{"formula": "eta-Sn₄Au", "sg": "Ccce", "xc": "HSEsol", "mean atomic volume [Å³/atom]": 25, "observed": "Sn4Au (Aea2): volume 24.84 Å³/atom (diffraction)"}
{"formula": "rock-salt hafnium(IV) carbide", "sg": "Fm3̄m", "xc": "r2SCAN+rVV10, corrected for spin-orbit coupling", "formation enthalpy [eV atom⁻¹]": -1.1, "observed": "formation enthalpy -52.3 kcal/mol (298 K)"}
{"formula": "geikielite (MgTiO3)", "sg": "R-3", "xc": "PET-OMat, harmonic, on a structure that the potential relaxed and DFT didn't", "remark": "without LO-TO splitting", "highest-frequency Γ mode without LO–TO splitting [1/cm]": 689, "observed": "highest zone-centre phonon 714 cm⁻¹ (powder, 293 K, Raman spectroscopy)"}
{"formula": "K4Si23", "sg": "Pm-3n", "xc": "PBE0", "Debye characteristic temperature [K]": 577, "observed": "Debye temperature 577 K (type-I clathrate)"}
{"formula": "double perovskite strontium yttrium tantalate", "xc": "r2SCAN+D3", "mean atomic volume [Å³/atom]": 14, "observed": "volume 14.04 Å³/atom (293 K, diffraction)"}
{"formula": "TlSe-type thallium indium selenide", "case": "on the r2SCAN+rVV10 structure", "xc": "G0W0@HSE06", "theoretical bandgap energy [eV]": 1.6, "observed": "band gap 1.18 eV (300 K, optical absorption edge)"}
{"formula": "alpha-thorium dicarbide", "xc": "BEEF-vdW", "a-axis length [Å]": 6.761, "length of lattice vector b [Å]": 4.267, "cell parameter along the c axis [Å]": 6.742, "lattice angle β [deg]": 103.53, "observed": "a = 6.691, b = 4.231, c = 6.744 Å (monoclinic C2/c, powder, on the paper's own axes)"}
{"formula": "fcc metallic silver", "xc": "BEEF-vdW", "bulk modulus B0 [GPa]": 74, "observed": "bulk modulus 101 GPa (fcc, 298 K)"}
{"formula": "beta-lithium metagallate", "case": "on the r2SCAN structure", "xc": "HSE06", "theoretical bandgap energy [eV]": 5.1, "observed": "band gap 5.6 eV (orthorhombic)"}
{"formula": "RbH₃Se₂O₆", "sg": "P2₁2₁2₁", "xc": "AM05", "mean atomic volume [Å³/atom]": 15, "observed": "volume 13.74 Å³/atom (diffraction)"}
{"formula": "ZrI3", "sg": "Pmmn", "xc": "r2SCAN+rVV10, corrected for spin-orbit coupling", "formation enthalpy [eV atom⁻¹]": -1.1, "observed": "ZrI3 (phase not stated): formation enthalpy -397.48 kJ/mol (298 K)"}
{"formula": "CZGeSe (Cu₂ZnGeSe₄)", "sg": "I4̄", "xc": "HSEsol", "mean atomic volume [Å³/atom]": 21, "observed": "Cu2ZnGeSe4 (I-42m): volume 21.73 Å³/atom (diffraction)"}
{"formula": "half-Heusler NiYSb", "case": "on the r2SCAN structure", "xc": "HISS", "theoretical bandgap energy [eV]": 0.4}
{"formula": "scheelite-type calcium molybdenum oxide", "xc": "LDA", "static dielectric constant κ": 12, "observed": "static permittivity 10.79"}
{"formula": "cesium palladium selenide (Cs₂PdSe₈)", "sg": "I4₁/acd", "xc": "HSEsol", "formation enthalpy [eV atom⁻¹]": -0.6}
{"formula": "spinel cobaltosic oxide", "xc": "HSE06+D3", "remark": "D3 may have made this false", "bulk modulus B0 [GPa]": 243, "observed": "bulk modulus 190.5 GPa (polycrystal, 295 K, resonant ultrasound spectroscopy)"}
{"formula": "Cs2In2(Te4O10)(TeO3)2", "sg": "P-1", "xc": "LAK", "formation enthalpy [eV atom⁻¹]": -1.5}
{"formula": "cubic strontium dichloride", "xc": "rVV10", "bulk modulus B0 [GPa]": 39, "observed": "bulk modulus 36 GPa (fluorite, 298 K, isothermal, from single-crystal constants, Brillouin scattering elastic constants)"}
{"formula": "C15 Ir₂Y", "sg": "Fd3̄m", "xc": "HSEsol", "a-axis length [Å]": 7.461, "observed": "a = 7.524 Å (C15 Cu2Mg type)"}
{"formula": "rhombohedral elemental bismuth", "xc": "PBE+D3", "mean atomic volume [Å³/atom]": 35, "observed": "volume 35.38 Å³/atom (diffraction)"}
{"formula": "ZnNa₂Ge₂Se₆", "sg": "I4/mcm", "xc": "PBEsol", "a-axis length [Å]": 7.734, "cell parameter along the c axis [Å]": 18.620, "observed": "a = 7.757, c = 18.734 Å (293 K, diffraction)"}
{"formula": "Ca2Ge", "sg": "Pnma", "xc": "vdW-DF-cx", "mean atomic volume [Å³/atom]": 27, "observed": "Ca2Ge (P63mc): volume 31.39 Å³/atom (diffraction)"}
{"formula": "shandite Sn₂Co₃S₂", "xc": "vdW-DF-cx", "magnetic moment [μB/atom]": 0.1, "observed": "saturation moment per atom 0.1412 μB (single crystal, 50 K, saturation magnetisation from M-H loop)"}
{"formula": "C15 Rh₂Lu", "sg": "Fd3̄m", "xc": "PET-OMat (a learned potential that was trained on PBE), at its own relaxed structure and not DFT's", "formation enthalpy [eV atom⁻¹]": -0.8}
{"formula": "Bi₄GeTe₇", "sg": "P3̄m1", "xc": "PBE0", "formation enthalpy [eV atom⁻¹]": -0.2, "observed": "formation enthalpy -231.7 kJ/mol (powder, 298 K, EMF of concentration cells)"}
{"formula": "Er-Pd-Bi compound ErPdBi", "sg": "F4̄3m", "xc": "optB88-vdW", "aggregate shear modulus [GPa]": 37.0, "orientation-averaged Young's modulus [GPa]": 97.0, "polycrystalline Poisson's ratio ν": 0.309, "elastic tensor component C11 [GPa]": 130, "elastic tensor component C12 [GPa]": 62.1, "elastic tensor component C13 [GPa]": 62.1, "observed": "Young's modulus 110 GPa (half-Heusler, polycrystal, PEM)"}
{"formula": "chalcopyrite silver gallium disulfide", "sg": "I4̄2d", "xc": "HSE06", "remark": "without LO-TO splitting", "highest-frequency Γ mode without LO–TO splitting [1/cm]": 361, "observed": "highest zone-centre phonon 368 cm⁻¹ (a transverse E mode)"}
{"formula": "BaPdI₄O₁₂", "sg": "P1", "case": "on the r2SCAN structure", "xc": "HSE06", "theoretical bandgap energy [eV]": 3.9, "observed": "band gap 1.97 eV (UV-vis diffuse reflectance)"}
{"formula": "Hf2SnC MAX phase", "sg": "P63/mmc", "xc": "HSE06", "elastic tensor component C33 [GPa]": 253, "elastic tensor component C44 [GPa]": 102, "elastic tensor component C66 [GPa]": 96.2}
{"formula": "1T-PtS2", "sg": "P-3m1", "xc": "r2SCAN0", "top Γ-point phonon frequency ν_max with the long-range dipole-dipole (LO-TO) correction [1/cm]": 358}
{"formula": "α-cobaltous iodide", "sg": "P3̄m1", "xc": "optB86b-vdW", "a-axis length [Å]": 3.865, "cell parameter along the c axis [Å]": 6.272, "observed": "a = 3.96 Å"}
{"formula": "Hg₃AsS₄Cl", "sg": "P6₃mc", "xc": "PBE", "a-axis length [Å]": 7.557, "cell parameter along the c axis [Å]": 10.001, "observed": "a = 7.45, c = 9.022 Å (single crystal, 293 K, single-crystal X-ray diffraction)"}